Computed values

| Compound | Space group | System | Theory | Remark | Result | experiment |
|---|---|---|---|---|---|---|
| Rb4NaH5 | R-3m | - | PBEsol+D3 | doubtful: it includes the strain energy of another functional's geometry | E_f -0.29 eV/atom | - |
| strontium nickel niobate (Sr3NiNb2O9) | #164 | - | optB88-vdW | doubtful: it includes the strain energy of another functional's geometry | E_f -3.06 eV/atom | - |
| SiO2 | Cc | -0.75% biaxial strain in the (001) plane | MACE-MPA-0 (machine-learned potential) | - | average volume per atom 15.6 Å^3/atom | unstrained SiO2 (Cc): volume 14.74 Å³/atom (diffraction) |
| LaIrGaSi | Cmcm | - | HSE | - | average volume per atom 20.3 Å^3/atom | - |